Computed values

| crystal | space group | observed | theory | remark | result |
|---|---|---|---|---|---|
| Ag$_{5}$PTe$_{4}$ | Cmc2$_{1}$, orthorhombic | - | r2SCAN+rVV10 | - | net moment 0.00 μB per atom |
| rubidium uranium fluoride RbUF$_{4}$ | Pnma, orthorhombic | - | r2SCAN meta-GGA | the magnetic order is undecided | net moment 0.00 μB per atom |
| scandium vanadium fluoride Sc$_{3}$V$_{2}$F$_{15}$ | Pm, monoclinic | - | r2SCAN+U | - | density 2.68 g/cm³ |
| 1T-HfTe$_{2}$ | - | - | r2SCAN+D4 | - | net moment 0.00 μB per atom |
| TlBiF6 | Pmn21 | - | HSE06 hybrid DFT | - | calculated least direct gap 3.75 eV |
| intermetallic LiMgPtSn | F$\bar{4}$3m, cubic | - | r2SCAN meta-GGA | - | shear modulus 45 GPa; Young's modulus 117 GPa |
| wurtzite GaN | - | volume 11.52 Å³/atom (diffraction) | r2SCAN meta-GGA | - | volume 11.4 Å³ per atom |
| stannite Cu$_{2}$ZnSiS$_{4}$ | - | - | r2SCAN meta-GGA | - | shear modulus 39 GPa; Young's modulus 101 GPa |
| AgCd(CO$_{3}$)F | P$\bar{6}$c2, hexagonal | - | r2SCAN meta-GGA | - | energy of formation -1.36 eV per atom |
| cobalt iron rhenium nitride CoFe$_{2}$ReN$_{4}$ | I$\bar{4}$2m, tetragonal | - | r2SCAN meta-GGA | - | volume 11.6 Å³ per atom |
| lithium strontium cadmium arsenide Li$_{2}$SrCdAs$_{2}$ | Pmc2$_{1}$, orthorhombic | - | r2SCAN meta-GGA | - | energy of formation -0.89 eV per atom |
| AlSiO$_{2}$(PO$_{4}$) | I222, orthorhombic | - | r2SCAN meta-GGA | - | volume 18.9 Å³ per atom |
| Cs2ThF6 | No. 12 | - | HSE06 hybrid DFT | - | energy of formation -3.69 eV per atom |
| A-type La$_{2}$O$_{3}$ | - | formation enthalpy -1797 kJ/mol, or -3.7249 eV/atom | r2SCAN meta-GGA | - | energy of formation -3.70 eV per atom |
| Mg5BeSb2N2 | P4/mmm | - | r2SCAN meta-GGA | - | density 4.27 g/cm³; energy above competing phases 171 meV/atom; cohesive energy 3.34 eV/atom |
| Rb3NaSe2 | Ibam | - | HSE06 hybrid DFT | - | calculated least direct gap 2.74 eV |